Compound, Space group, System, observed, Functional, Remark, Result
(10-10) B4 MgO surface, -, film 11.4 angstroms in thickness, "MgO (phase not stated): surface energy = 1.2 J/m² (single crystal, 77 K, approximate mean effective surface energy to initiate cleavage, pre-cracked and tested at -196 C, double-cantilever beam cleavage)", SevenNet-0 (machine-learned potential), -, surface energy 1.27 J/m^2
HfP, Fm-3m, "(001) surface, 10.5 Å film", -, DFT (PBEsol), -, WF 3.75 eV
SrAu2O4, I41/a, "neutral Au interstitial, 28-atom cell", -, DFT (r2SCAN), -, net μ_spin per cell 1 μB; largest single-site spin moment (m_max) 0.161 μB
(11-20) Al2O3 surface, "R3m, No. 160", film 10.6 angstroms in thickness, "bulk Al2O3 (α, R-3c): band gap = 8.7 eV (single crystal)", HSE06@PBE, -, computed min. direct gap 5.134 eV
tetragonal BaTiO3, P4mm, "neutral Ti vacancy, 40-atom cell", BaTiO3 (P4mm): band gap = 3.3 eV (n-type), optB86b-vdW, -, computed widest gap in the density of states around E_F 2.167 eV; computed ε(lowest unoccupied) − ε(highest occupied) 0.000 eV
alpha-quartz SiO2, P3221, "(0001) surface, 9.2 Å film", "bulk SiO2 (P42/mnm): optical gap = 8.75 eV (single crystal, 290 K, optical absorption threshold)", DFT-LDA, -, computed min. direct gap 3.561 eV
(11-20) In2GaAs3 surface, "P3m1, No. 156", film 8.5 angstroms in thickness, -, MACE-MPA-0 (machine-learned potential), -, surface energy 0.45 J/m^2
(100) Si5C3Ge2 surface, "C2, No. 5", film 11.4 angstroms in thickness, -, DFT (PBE), -, electron affinity χ 4.21 eV
TiO2(B), C2/m, "(100) surface, 5.8 Å film", "TiO2 (rutile, P42/mnm): mean surface energy = 2.2 J/m² (anhydrous surface)", BLYP, doubtful: it includes the strain energy of another functional's geometry, surface energy 0.32 J/m^2
(100) LiBeAs surface, "P4/nmm, No. 129", film 14.9 angstroms in thickness, -, DFT (PBEsol), -, computed min. direct gap 1.472 eV
carrollite (Co2CuS4), -, -, -, TPSS, doubtful: it includes the strain energy of another functional's geometry, E_f -0.39 eV/atom
Au4Ga7Al, "Amm2, No. 38", -, -, AM05, -, average DOS within approximately ±0.4 eV of the Fermi level 0.283 states/eV per atom
Mg6SeTe5, "P-3m1, No. 164", -, -, DFT (PBEsol), -, V/N 24.8 A^3/atom
(010) Mg3ZnCd2Te6 surface, "Cm, No. 8", film 20.4 angstroms in thickness, -, PBEsol+D3, -, electron affinity χ 3.72 eV
B11 ZrAg, P4/nmm, -, -, r2SCAN+rVV10, -, average DOS within approximately ±0.2 eV of the Fermi level 0.536 states/eV per atom; mean Fermi velocity ⟨v_F⟩ 5.110 10⁵ m/s
hcp Pb, P63/mmc, "(0001) surface, 11.7 Å film", -, DFT-LDA, -, average DOS within approximately ±0.2 eV of the Fermi level 0.583 states/eV per atom
Cu2Sb, -, "(100)-oriented slab, thickness ~8 Å, Au replacing the outermost Cu atoms", -, DFT-LDA, -, average DOS within approximately ±0.2 eV of the Fermi level 0.323 states/eV per atom
SnSiGeO6, "P1, No. 1", -, -, DFT (PBEsol), -, V/N 14.4 A^3/atom
SnSi2CGe2, "Imm2, No. 44", -, -, DFT (PBE), -, E_f 0.38 eV/atom
(11-20) Co2NiSi6 surface, "P-3m1, No. 164", film 3.8 angstroms in thickness, -, SevenNet-l3i5 (machine-learned potential), -, surface energy 1.58 J/m^2
ZrMoS4, "P-6m2, No. 187", -, -, DFT-LDA, doubtful, average DOS within approximately ±0.4 eV of the Fermi level 0.199 states/eV per atom
BaPbSn2F8, -, "neutral F vacancy (site 3 of 4) in a sheet, 24-atom cell", -, DFT (PBEsol), doubtful, electron affinity χ 2.72 eV
pyrite-type SiP2, "Pa-3, No. 205", "Sb substitutional on Si (Sb_Si), 1 of 8 replaced", -, DFT (r2SCAN), doubtful: it includes the strain energy of another functional's geometry, substitutional energy 1.59 eV
NbSe2, "P6_3/mmc, No. 194", -, -, DFT (PBE), doubtful: it includes the strain energy of another functional's geometry, E_f -0.82 eV/atom
WGeSi, -, "(001)-oriented slab, ~12 Å slab cut parallel to {101} of the tetragonal parent structure, with Ta occupying the outermost Ge sites", -, DFT (PBE), -, WF 3.62 eV
(11-20) HfZrN2 surface, "P-6m2, No. 187", film 9.4 angstroms in thickness, -, optB88-vdW, -, average DOS within approximately ±0.2 eV of the Fermi level 0.452 states/eV per atom
RbRu2Ge2, Fddd, "(010) surface, 8.0 Å film", -, optB88-vdW, -, average DOS within approximately ±0.2 eV of the Fermi level 0.691 states/eV per atom
(100) GeSc2Te4 surface, "I-4m2, No. 119", film 5.9 angstroms in thickness, -, DFT (PBE), -, ionization energy 5.01 eV
LaAc3, -, "(111)-oriented slab, thickness ~9 Å, Ag replacing the outermost Ac atoms", -, r2SCAN+SOC, -, WF 3.01 eV
(100) TiRuO4 surface, "P-42_1m, No. 113", film 9.3 angstroms in thickness, -, DFT-LDA, -, average DOS within approximately ±0.2 eV of the Fermi level 0.684 states/eV per atom
B6P5N, "P31m, No. 157", -, -, r2SCAN+D4, -, hole conductivity effective mass (directional harmonic mean) 0.366 mₑ; Γ-point frequency of the computational cell's topmost phonon branch 877.3 cm⁻¹; energy relative to the composition-weighted average of BN and BP in their P63mc forms 187.5 meV/atom
(110) TaNbRu2 surface, "P4/mmm, No. 123", film 6.4 angstroms in thickness, -, DFT (PBEsol), -, avg. NN distance r_NN 2.641 Å; extent of the slab's atomic coordinates along the surface normal 4.446 Å; shortest nearest-neighbor distance 2.593 Å